PBEsol+D3(BJ) run on cubic CdSe [F-43m] finished: VRH Poisson's ratio = 0.400, longitudinal wave speed cL in a polycrystal = 3.585 km s⁻¹, transverse sound velocity vt of the polycrystalline aggregate = 1.462 km s⁻¹, Debye temperature from elastic constants = 164.1 K; vs experiment: CdSe (P63mc): Poisson's ratio 0.37, longitudinal speed of sound 3.57 km/s (single crystal, low temperature, resonant Brillouin scattering), transverse speed of sound 1.54 km/s (single crystal, 300 K, piezoelectrically active shear mode), Debye temperature 180 K
RPBE+D3 run on 3C-GaP finished: VRH Poisson's ratio = 0.249, empirical Vickers hardness estimate = 7.425 GPa, longitudinal wave speed cL in a polycrystal = 6.087 km s⁻¹, transverse sound velocity vt of the polycrystalline aggregate = 3.519 km s⁻¹, Debye temperature from elastic constants = 421.2 K; vs experiment: Poisson's ratio 0.31 (single crystal), Knoop hardness 945 kgf/mm², or 9.27 GPa (zincblende), longitudinal speed of sound 6.33 km/s, transverse speed of sound 3.75 km/s, Debye temperature 456 K (zincblende)
r2SCAN+D4 run on simple cubic As finished: VRH Poisson's ratio = 0.276, longitudinal wave speed cL in a polycrystal = 4.835 km s⁻¹, transverse sound velocity vt of the polycrystalline aggregate = 2.688 km s⁻¹, Debye temperature from elastic constants = 331.0 K; vs experiment: As (rhombohedral, R-3m): Debye temperature 285 K (mean value)
r²SCAN run on NaPb3 [Pm-3m] finished: VRH Poisson's ratio = 0.349, longitudinal wave speed cL in a polycrystal = 2.433 km s⁻¹, transverse sound velocity vt of the polycrystalline aggregate = 1.173 km s⁻¹, Debye temperature from elastic constants = 127.5 K
GGA-PBEsol run on Ba3PbO [Pm-3m], on the lattice of Sr3PbO finished: VRH Poisson's ratio = 0.295, longitudinal wave speed cL in a polycrystal = 4.114 km s⁻¹, transverse sound velocity vt of the polycrystalline aggregate = 2.219 km s⁻¹, Debye temperature from elastic constants = 246.5 K
GGA-PBEsol run on IrBi3 [Im-3] finished: VRH Poisson's ratio = 0.286, longitudinal wave speed cL in a polycrystal = 3.458 km s⁻¹, transverse sound velocity vt of the polycrystalline aggregate = 1.891 km s⁻¹, Debye temperature from elastic constants = 206.2 K
GGA-PBEsol run on TiO2 [Fm-3m], on the lattice of ZrO2 finished: VRH Poisson's ratio = 0.313; vs experiment: unstrained TiO2 (rutile, P42/mnm): Poisson's ratio 0.278 (single crystal, 298 K, Hill average from single-crystal constants, ultrasonic pulse)
r2SCAN+D4 run on zinc blende MgSe [F-43m] finished: VRH Poisson's ratio = 0.345, longitudinal wave speed cL in a polycrystal = 4.760 km s⁻¹, transverse sound velocity vt of the polycrystalline aggregate = 2.315 km s⁻¹, Debye temperature from elastic constants = 261.6 K
optB88-vdW run on rock salt SnTe [Fm-3m] finished: VRH Poisson's ratio = 0.226, longitudinal wave speed cL in a polycrystal = 3.479 km s⁻¹, transverse sound velocity vt of the polycrystalline aggregate = 2.070 km s⁻¹, Debye temperature from elastic constants = 210.9 K; vs experiment: Poisson's ratio 0.267 (isotropic average of measured elastic constants), longitudinal speed of sound 3250 m/s (ultrasonic pulse echo), transverse speed of sound 1750 m/s (ultrasonic pulse echo), Debye temperature 132 K (cubic)
r²SCAN run on NiH [Fm-3m] finished: VRH Poisson's ratio = 0.350, longitudinal wave speed cL in a polycrystal = 6.334 km s⁻¹, transverse sound velocity vt of the polycrystalline aggregate = 3.046 km s⁻¹, Debye temperature from elastic constants = 553.3 K; vs experiment: Debye temperature 366 K
GGA-PBEsol run on SnS [Fm-3m], on the lattice of PbS finished: VRH Poisson's ratio = 0.225, longitudinal wave speed cL in a polycrystal = 4.134 km s⁻¹, transverse sound velocity vt of the polycrystalline aggregate = 2.462 km s⁻¹, Debye temperature from elastic constants = 275.2 K; vs experiment: unstrained SnS (Pnma): Poisson's ratio 0.251 (polycrystal, 97% dense, ultrasonic longitudinal and transverse speeds), longitudinal speed of sound 3715 m/s (ultrasonic pulse echo), transverse speed of sound 1701 m/s, or 1.701 km/s (ultrasonic pulse echo); unstrained SnS (phase not stated): Debye temperature 270 K (80 K)
PET-OMat-S (machine-learned potential) run on face-centered cubic Cu finished: VRH Poisson's ratio = 0.348, longitudinal wave speed cL in a polycrystal = 4.847 km s⁻¹, transverse sound velocity vt of the polycrystalline aggregate = 2.337 km s⁻¹, Debye temperature from elastic constants = 343.8 K; vs experiment: Poisson's ratio 0.33 (polycrystal, cast), longitudinal speed of sound 4.76 km/s (polycrystal, 295 K), transverse speed of sound 2.325 km/s (polycrystal, 295 K), Debye temperature 343 K (compiled low-temperature limit)
r2SCAN+D3(BJ) run on Li3P [Fm-3m] finished: VRH Poisson's ratio = 0.155, longitudinal wave speed cL in a polycrystal = 7.994 km s⁻¹, transverse sound velocity vt of the polycrystalline aggregate = 5.106 km s⁻¹, Debye temperature from elastic constants = 716.4 K
vdW-DF2 run on rock-salt ScN [Fm-3m] finished: VRH Poisson's ratio = 0.185, longitudinal wave speed cL in a polycrystal = 9.482 km s⁻¹, transverse sound velocity vt of the polycrystalline aggregate = 5.896 km s⁻¹, Debye temperature from elastic constants = 843.0 K; vs experiment: Debye temperature 721 K
GGA-PBE run on cubic PbHfO3 [Pm-3m], started as Pm-3m finished: VRH Poisson's ratio = 0.279, longitudinal wave speed cL in a polycrystal = 5.312 km s⁻¹, transverse sound velocity vt of the polycrystalline aggregate = 2.942 km s⁻¹, Debye temperature from elastic constants = 400.3 K
GGA-PBE run on C [Fd-3m] finished: VRH Poisson's ratio = 0.069, empirical Vickers hardness estimate = 78.98 GPa, longitudinal wave speed cL in a polycrystal = 17.98 km s⁻¹, transverse sound velocity vt of the polycrystalline aggregate = 12.24 km s⁻¹, Debye temperature from elastic constants = 2222 K; vs experiment: Poisson's ratio 0.069 (isotropic average of measured elastic constants), Vickers hardness 7000 kgf/mm² (diamond), longitudinal speed of sound 18 km/s (diamond, 293 K), transverse speed of sound 12.8 km/s (diamond), Debye temperature 1840 K (diamond, approximate value)